{"formula": "YZrFe2Co2", "sg": "Imm2", "xc": "GGA-PBE", "net magnetic moment μ [μB per atom]": 0.81}
{"formula": "InGa2AlSb4", "sg": "Cm", "case": "+1% uniaxial strain along [100]", "xc": "MACE-MPA-0 (machine-learned potential)", "V/N [Å³ per atom]": 31.5}
{"formula": "ordered Si0.5Ge0.5", "sg": "P3m1", "case": "at 4 GPa", "xc": "GGA-PBE", "dilatation ΔV/V [%]": -4.681}
{"formula": "TaGe2", "sg": "I4/mmm", "case": "+1% uniaxial strain along [100]", "xc": "LDA (VWN)", "density of electronic states g(E) within roughly 0.2 eV on either side of the Fermi level [states/eV per atom]": 0.275, "mean magnitude of the group velocity on the Fermi surface [10⁵ m/s]": 7.825}
{"formula": "PbBi2HfO6", "sg": "R32", "case": "at 6 GPa", "xc": "WC", "m_e* [m0]": 2.67}
{"formula": "Na6TiCrO7", "sg": "Pc", "xc": "r²SCAN", "net magnetic moment μ [μB per atom]": 0.13}
{"formula": "lanthanum oxyiodide", "sg": "P4/nmm", "lab value": "band gap 4.82 eV (powder, diffuse reflectance)", "xc": "HSE06@PBE", "calculated smallest direct gap [eV]": 5.128}
{"formula": "TiVC", "sg": "R3m", "xc": "GGA-PBE", "V/N [Å³ per atom]": 12.1}
{"formula": "CdSnO2", "sg": "P4/nmm", "case": "at 1 GPa", "xc": "DFT-LDA", "calculated smallest direct gap [eV]": 1.231}
{"formula": "niobium phosphide", "sg": "I41md", "lab value": "bulk modulus 207 GPa (synchrotron XRD in a diamond anvil cell)", "xc": "PET-OMat-S (machine-learned potential)", "bulk modulus K [GPa]": 180}
{"formula": "TiTaCN", "sg": "P4/mmm", "xc": "MACE-MPA-0 (machine-learned potential)", "Hill-averaged shear modulus G_H [GPa]": 177.5, "E_Hill [GPa]": 446.9, "elastic modulus C11 [GPa]": 566.8, "elastic modulus C12 [GPa]": 250.1, "elastic modulus C13 [GPa]": 131.6, "elastic modulus C33 [GPa]": 622.2}
{"formula": "YInTe2Cl2", "case": "sheet", "xc": "RPBE", "remark": "doubtful", "electron affinity χ [eV]": 3.75}
{"formula": "EuAu3In3", "sg": "Pmmn", "xc": "PBE+U", "formation energy [eV per atom]": -0.48}
{"formula": "3C-silicon carbide", "sg": "F-43m", "case": "-0.75% uniaxial strain along [110]", "lab value": "unstrained SiC (zincblende, F-43m): electron mass 0.31 m_e", "xc": "GGA-PBEsol", "m_e* [m0]": 0.29}
{"formula": "NbS2", "sg": "P-3m1", "case": "+1% biaxial strain in the (0001) plane", "xc": "optB88-vdW", "V/N [Å³ per atom]": 20.0}
{"formula": "TiTaNbCo9", "sg": "P4mm", "xc": "r²SCAN", "density of electronic states g(E) within roughly 0.4 eV on either side of the Fermi level [states/eV per atom]": 0.905}